As measured, Sc2O3 (Ia-3) has an electronic permittivity of 4 (square of refractive index). Calculations on cubic scandia with B3LYP yield an electronic permittivity of 3.96. Calculations on rock-salt VO in Fm-3m with r2SCAN+D4 yield a spin moment of V of 2.04 μB. Measurements on InAs (F-43m) find a cohesive energy of 145 kcal/mol. With AFQMC, we obtain for indium(III) arsenide (InAs) (at the r2SCAN+rVV10 geometry) a cohesive energy of 3.10 eV per atom. Experimentally, BaSi2O5 (Pnma) has a refractive index of 1.617 (sanbornite (β, orthorhombic), at 589 nm, single value for biaxial crystal). With revPBE, we obtain for BaSi2O5 in Pnma (remark: of the electrons alone, at long wavelengths) a refractive index of 1.64 and a birefringence of 0.0287. Calculations on zircon-type lutetium orthovanadate in I41/amd with r2SCAN0 (remark: the highest polar mode's) yield a TO phonon at Γ of 851 cm⁻¹. Calculations on Ca3Cr2Si3O12 in Ia-3d with optB86b-vdW (remark: in its own antiferromagnetic order) yield a net moment of 0.00 μB per atom. Measurements on TmAs (Fm-3m) find a = 5.719 Å (NaCl structure). With vdW-DF3-opt2, we obtain for rock-salt TmAs in Fm-3m a lattice constant a of 5.691 Å. When MgWO4 (P2/c) is measured, the band gap is 4.95 eV (77 K, excitation threshold of thermally stimulated luminescence). With PBE0, we obtain for wolframite-type magnesium tungsten oxide a computed least direct gap of 5.80 eV.